DFT results

With HISS, we obtain for the (010) surface of α-OsP4 [P21/c] (9.3 Å film) an EA of 4.92 eV.
Calculations on Rh2Zn4GeSi [P-6m2] with hybrid DFT (HSE06) yield an electronic density of states near the Fermi level (within about 0.2 eV) of 0.162 states/eV per atom.
Calculations on a Sn atom occupying a Sb lattice site in Ba2SrSb2 [P-3m1, #164] (site fraction 1/12) with DFT-PBEsol yield a theoretical occupied-unoccupied gap of 0.000 eV.
Calculations on CaMn2SnO6 [R3, #146] with hybrid DFT (HSE06) yield a theoretical occupied-unoccupied gap of 2.118 eV and a maximum local spin moment of 4.325 Bohr magnetons.
Calculations on Mg9La17Y [I4mm] with hybrid DFT (HSE06) yield an electronic density of states near the Fermi level (within about 0.4 eV) of 0.962 states/eV per atom.
Calculations on Co substituting for Hg in β-HgS [F-43m] (1 in 16) with LC-ωPBE yield a theoretical largest energy gap near the Fermi level of 5.134 eV, a theoretical occupied-unoccupied gap of 5.134 eV, a net spin magnetisation per cell of 3 Bohr magnetons and a maximum local spin moment of 2.557 Bohr magnetons. Measurements on HgS (F-43m) find an optical gap of 0.54 eV (film, absorption edge from transmission and reflection).
Calculations on GaAl5GeBN8 [P1, #1] (close dopant pair) with DFT-PBEsol yield a theoretical largest energy gap near the Fermi level of 1.569 eV and a theoretical occupied-unoccupied gap of 0.376 eV.
Calculations on Ti4Cu5Ag7 [P-43m, #215] with EAM (force field) yield a volume per atom of 16.2 Å^3/atom.